Computed values

Within r²SCAN+rVV10, NiPS3 (C2/m, No. 12) is found to have a largest local spin magnetic moment μ_spin of 1.356 Bohr magnetons. Experimentally, it has an ordered moment of 1.05 μB (monoclinic layered honeycomb, for Ni, quoted from earlier experiment).
Within rev-vdW-DF2, a nanosheet of Ag2ReCl6 (R-3, No. 148) (2-layer slab) is found to have a largest local spin magnetic moment μ_spin of 2.271 Bohr magnetons.
N_O (site 2 of 4) in ordered Ba0.5Sr0.5RuO3 (Amm2, No. 38) (on 1 of 18 sublattice sites) was studied in HSE06, where its largest local spin magnetic moment μ_spin equals 1.149 Bohr magnetons.
Within LDA+U, a nanosheet of H2FeO2 (P-3m1, No. 164) (2-layer slab) is found to have a largest local spin magnetic moment μ_spin of 3.607 Bohr magnetons.
Within PBEsol+U, Ti2EuSrO6 (Fm-3m, No. 225) is found to have a largest local spin magnetic moment μ_spin of 6.797 Bohr magnetons.
LaCr2BO6 (R32) was studied in PBE, where its largest local spin magnetic moment μ_spin equals 2.546 Bohr magnetons.
Within r²SCAN, a neutral Cd-on-Sn antisite in CdSnF6 (R-3) (under +1.2% of biaxial strain in the (0001) plane, 32-atom cell) is found to have a largest local spin magnetic moment μ_spin of 0.306 Bohr magnetons.
Within PBE, Ga substituting for Si in willemite-II Si3N4 (I-43d) (1 in 12) is found to have a largest local spin magnetic moment μ_spin of 0.071 Bohr magnetons.
Br_Se in MoSeTe (P-6m2, No. 187) (on 1 of 8 sublattice sites) was studied in r²SCAN, where its largest local spin magnetic moment μ_spin equals 0.465 Bohr magnetons.
Within PBE, ScCrO3 (R3c) is found to have a largest local spin magnetic moment μ_spin of 2.786 Bohr magnetons. As measured, ScCrO3 (Pnma) has an ordered moment of 2.7 μB (for Cr, 1.5 K, neutron powder diffraction).
A nanosheet of CrSBr (Pmmn, No. 59) (2-layer slab) was studied in LDA, where its largest local spin magnetic moment μ_spin equals 3.205 Bohr magnetons.
A nanosheet of CrBr2Cl was studied in HSEsol, where its largest local spin magnetic moment μ_spin equals 3.001 Bohr magnetons.